Computed values

V2Mo (C2/m) was studied in r²SCAN, where its field gradient Vzz (Mo) equals -2.25 ×10²¹ V/m², its field gradient's asymmetry (Mo) equals 0.15, its quadrupole coupling size (Mo) equals 1.20 MHz and its highest NQR line (Mo) equals 0.358 MHz.
Within r2SCAN+rVV10 shifted to the HSE06 gap, C₂₆H₃₂N₂NiO₂S₄ (P-1) is found to have a refractive index at long wavelengths of 1.79, an electronic permittivity of 3.19, a refractive index at 589 nm of 1.83, a birefringence at long wavelengths of 0.314, a birefringence at 589 nm of 0.359 and a Abbe number of 22.
Within r²SCAN, Zr₃NiRhPtAl₃ (P-6) is found to have a colour CIELAB (L*) of 80, a colour CIELAB (a*) of -3, a colour CIELAB (b*) of 5 and a colour CIELAB (C*) of 6.
Hf₂CoNi (Fm-3m) was studied in r²SCAN, where its states at Fermi level with spin-orbit coupling equals 0.65 per eV per atom and its cohesive energy with spin-orbit coupling equals 5.69 eV/atom.
Within r²SCAN, La3ScAu2 (Ibam) is found to have a permittivity at 633 nm (ε1) of -5.6 and a permittivity at 633 nm (ε2) of 22.
Within r2SCAN+rVV10, BaAgBi₃ (Pmn2₁) is found to have an absorption of a small sphere in water (400 to 700 nm) of 17 μm²/μm³ and an absorption of a small sphere in water (700 to 1350 nm) of 5.2 μm²/μm³.
Within r²SCAN, BaMg₂Tl₂ (I4/mmm) is found to have a plasma frequency of 4.46 eV, a rms Fermi velocity of 7.29 ×10⁵ m/s, a resistivity times mean free path of 18.7 ×10⁻¹⁶ Ω m², a lowest plasma frequency of 4.30 eV, a highest plasma frequency of 4.76 eV and a resistivity times mean free path along best axis of 17.8 ×10⁻¹⁶ Ω m².
Within r²SCAN, bilayer ruthenate Ca₃Ru₂O₇ is found to have a states at the Fermi level per eV per atom of its element (Ca 3d) of 0.029, a states at the Fermi level per eV per atom of its element (Ru 4d) of 1.21 and a states at the Fermi level per eV per atom of its element (O 2p) of 0.14.
La₂Rh₂Zn₃ (C2/m) was studied in r²SCAN, where its elastic constant (C46) equals -7.8 GPa.
Within r²SCAN, La₄B₂N₅ (C2/m) is found to have a plasma frequency of 1.98 eV, a rms Fermi velocity of 4.54 ×10⁵ m/s, a resistivity times mean free path of 57.8 ×10⁻¹⁶ Ω m², a lowest plasma frequency of 1.04 eV, a highest plasma frequency of 2.79 eV and a resistivity times mean free path along best axis of 29.3 ×10⁻¹⁶ Ω m².
C10H14Cl2N4OZn (P-1) was studied in r2SCAN+rVV10, where its mean electron effective mass equals 13.00 m_e.
CaScMg₄ (C2/m) was studied in r²SCAN, where its width of hyperbolic range equals 0.00 eV and its mean interband ε2 from 800 to 2500 nm equals 37.
KRuH₂Cl₈ (P-1) was studied in r2SCAN+rVV10, where its mean electron effective mass equals 28.00 m_e.
Within r²SCAN, ZnInGaS₄ (I-4) is found to have a mean electron effective mass of 0.25 m_e.
RuIn₃ (P4₂/mnm) was studied in r²SCAN, where its nearest neighbours (Ru–In) equals 2.65 Å.
Within r²SCAN, CaLaPtAg (Amm2) is found to have an absorption of a small sphere in water (400 to 700 nm) of 23 μm²/μm³ and an absorption of a small sphere in water (700 to 1350 nm) of 8.0 μm²/μm³.
Sm3NiSi2 (Pnma) was studied in r²SCAN, where its states at the Fermi level per eV per atom of its element (Sm 5d) equals 0.49, its states at the Fermi level per eV per atom of its element (Ni 3d) equals 0.30 and its states at the Fermi level per eV per atom of its element (Si 3p) equals 0.20.
Within r2SCAN+rVV10, Ba₃As (R-3m) is found to have a nearest neighbours (Ba–As) of 3.23 Å and a nearest neighbours (Ba–Ba) of 4.42 Å.
La₁₄CSb₈O₇ (P4bm) was studied in r2SCAN+rVV10, where its nearest neighbours (La–O) equals 2.23 Å, its nearest neighbours (La–C) equals 2.38 Å and its nearest neighbours (La–Sb) equals 3.30 Å.
Within r²SCAN, AgAl₁₁O₁₇ (Ama2) is found to have a mean electron effective mass of 0.74 m_e.
Within r2SCAN+U, Li₃NiIn₂O₆ (C2/m) is found to have an energy above hull of 47 meV/atom and a density of 5.58 g/cm³.
Within r²SCAN, YBO3 (Ama2) is found to have an electrons per atom (filled shells, Y 4d) of 1.1, a band centre from the valence band top (filled shells, Y 4d) of -3.22 eV, an electrons per atom (filled shells, B 2p) of 1.0, a band centre from the valence band top (filled shells, B 2p) of -4.42 eV, an electrons per atom (filled shells, O 2p) of 4.9 and a band centre from the valence band top (filled shells, O 2p) of -2.72 eV.
C4H6ClCuN10 (P2/c) was studied in r2SCAN+rVV10, where its volume equals 11.2 Å³/atom. Experiment gives it a volume of 11.74 Å³/atom (292 K, diffraction).
Within r²SCAN, Sc₄RhPt₂Zn (R-3m) is found to have an electrons per atom (filled shells, Zn 3d) of 9.9 and a band centre from the Fermi level (filled shells, Zn 3d) of -7.61 eV.
NiAu₅In₄ (C2/m) was studied in r²SCAN, where its nearest neighbours (Ni–In) equals 2.65 Å, its nearest neighbours (Ni–Au) equals 2.71 Å and its nearest neighbours (Au–Au) equals 2.72 Å.
MgHf₄Pd₁₅ (P4/mmm) was studied in r²SCAN, where its reflectance (450 nm) equals 64 %, its reflectance (550 nm) equals 60 %, its reflectance (633 nm) equals 57 % and its reflectance (650 nm) equals 56 %.
cubic Ba₂BiSbO₆ was studied in r2SCAN + spin-orbit coupling, where its valence spin splitting equals 0.00 meV, its valence spin splitting coefficient α equals 0.00 eV Å, its conduction spin splitting equals 0.00 meV and its conduction spin splitting coefficient α equals 0.00 eV Å.
Cu₂MgSnSe₄ (I-42m) was studied in r²SCAN, where its quadrupole coupling size (Mg) equals 0.444 MHz, its highest NQR line (Mg) equals 0.133 MHz, its field gradient Vzz (Sn) equals 0.192 ×10²¹ V/m², its field gradient's asymmetry (Sn) equals 0.00, its field gradient Vzz (Se) equals 27.0 ×10²¹ V/m² and its field gradient's asymmetry (Se) equals 0.08.
Within r²SCAN, RhPd₄Cu₅ (P4/mmm) is found to have an electrons per atom (filled shells, Rh 4d) of 8.4, a band centre from the Fermi level (filled shells, Rh 4d) of -2.48 eV, an electrons per atom (filled shells, Pd 4d) of 9.5, a band centre from the Fermi level (filled shells, Pd 4d) of -2.51 eV, an electrons per atom (filled shells, Cu 3d) of 9.7 and a band centre from the Fermi level (filled shells, Cu 3d) of -2.18 eV.
BaPtCuGa₅ (Imm2) was studied in r²SCAN, where its interband ε2 (3 eV) equals 11 and its interband ε2 (5 eV) equals 6.5.
Sc₂Au₆In (C2/m) was studied in r²SCAN, where its width of hyperbolic range equals 0.00 eV and its mean interband ε2 from 800 to 2500 nm equals 36.
Within r²SCAN, Fe2Al (Pnma) is found to have a site moments (Al) of -0.09 μB.